Simulation summary

At the r2SCAN with the coupling to phonons level, DyAuIn2 (space group No. 139) shows a γ (r2SCAN) of 3.84 mJ/(mol K²).
At the DFT-r2SCAN level, La4Co2Sn5 (space group No. 12) shows a width of the spectral range with hyperbolic behavior of 0.00 eV, a CIELAB chroma C*ab of 2, a lightness L* of 75.5, a CIELAB a* of 0.00, a CIE b* of 2 and a minimum principal-axis plasma energy ħω_p,min of 0.72 eV.
According to DFT-HSE06, Ag3TaS4 (space group P-43m) has a theoretical min. direct gap of 3.33 eV.
According to r2SCANh, inverse spinel Zn2SnO4 (space group Imma) has a formation enthalpy of -1.73 eV per atom.
Experimentally, Y2SiO5 (C2/c) has an optical gap of 6.69 eV (8 K). According to DFT-HSE06, X2 phase Y2SiO5 has a theoretical bandgap of 6.58 eV.
Experimentally, Ag4HgGe2S7 (Cc) has a density of 5.321 g/cm³ (monoclinic, calculated from X-ray cell). According to r2SCAN+rVV10, Ag4HgGe2S7 (space group No. 9) has a theoretical density of 5.36 g/cm^3, a decomposition energy (negative if stable) of 4 meV atom⁻¹ and a cohesive energy per atom of 3.36 eV per atom.
At the Boltzmann equation in r2SCAN+U level, Fe2B2O5 (space group No. 2) shows a coherence fraction κC/κL at 300 K (r2SCAN+U, BTE) of 13.00 % and a mean relative phonon linewidth at 300 K (r2SCAN+U) of 3.3 %.
At the DFT-r2SCAN level, Ca3Sn (space group No. 221) shows a mean atomic volume of 31.2 Å^3/atom.
According to AMSET without the carriers' screening of phonons (r2SCAN's bands fitted to HSE06's, with spin-orbit coupling), LaBiO4 (space group No. 15) has an electron mobility at 900 K (AMSET) of 7 cm²/Vs, an AMSET power factor at 900 K and optimal electron doping of 2.2 μW/(cm K²), an AMSET thermopower at n = 10¹⁹ cm⁻³ and T = 900 K of -327 μV K⁻¹, a peak dimensionless figure of merit for electron carriers at 900 K with an assumed phonon thermal conductivity κph of 0.17, an AMSET-calculated n-type mobility at 900 K along the axis with the second-highest mobility of 6 cm²/Vs and a 1/τ_POP (electrons, pure crystal, 900 K) of 451.9 per ps.
At the DFT-r2SCAN level, Mn5Co6Ga (space group No. 164) shows a theoretical density of 8.30 g/cm^3, a decomposition energy (negative if stable) of 48 meV atom⁻¹, a cohesive energy per atom of 4.10 eV per atom and a density of states at the Fermi energy of 0.63 per eV per atom.
At the r2SCAN, with independent particles level, MnNi3Ga (space group C2/c) shows an extinction coefficient κ of the film at a wavelength of 248 nm of 2.15 and a film n at 248 nm of 1.72.
According to DFT-r2SCAN, Ba3InN (space group No. 127) has a modulus of rigidity of 17 GPa and a modulus of elasticity of 43 GPa.
At the DFT-HSE06 level, chalcopyrite MgSnAs2 (space group I-42d) shows a theoretical min. direct gap of 1.24 eV.
At the DFT-r2SCAN level, the (201) α-La(IO3)3 surface shows a surface formation energy of 0.50 J/m².
According to DFT-r2SCAN, NiPd2Sn4 (space group No. 166) has a formation enthalpy of -0.31 eV per atom.
According to r2SCAN+U, In2VO5 (space group No. 33) (remark: the magnetic order is undecided) has a largest atomic magnetic moment of 0.75 μB, a magnetization of 0.12 T and a min(E_non-FM) − EFM of 1 meV per magnetic atom.
At the r2SCAN, for the best-conducting or the mean polarisation level, LaPdCd (space group P-62m) (remark: above a zero of ε1 at 2.36 eV that is too damped to count) shows a lowest plasmon energy ħω_p (highest-conductivity or averaged polarization) of 10.43 eV.
According to DFT-r2SCAN, ScZrAs2 (space group I41/amd) has a formation enthalpy of -1.46 eV per atom.
According to HSE06, on the structure from r2SCAN+rVV10, of the electrons alone, at long wavelengths, Sn2WO5 (space group P21/c) has a HSE06 birefringence of 0.237 and an index of refraction calculated with HSE06 of 2.253.
According to DFT-r2SCAN, HfPdSi (space group Pnma) has a formation enthalpy of -0.99 eV per atom.
At the DFT-r2SCAN level, Ba5Te3I3 (space group C2/m) shows a root mean square Fermi velocity of 4.63 10⁵ m/s, an a-axis plasma energy ħω_p of 1.68 eV, a plasma frequency ωp along b of 2.30 eV and a c-axis plasma energy ħω_p of 1.67 eV.
At the r2SCAN, for the best-conducting or the mean polarisation level, antiperovskite Ti3TlC (remark: above a zero of ε1 at 0.41 eV that is too damped to count) shows a lowest plasmon energy ħω_p (highest-conductivity or averaged polarization) of 9.54 eV.
At the r2SCAN+rVV10 level, Pr3InO (space group No. 221) shows a compression modulus of 80 GPa.
At the r2SCAN+rVV10 level, Cs2Th2S5 (space group No. 64) shows a modulus of rigidity of 21 GPa and a modulus of elasticity of 56 GPa.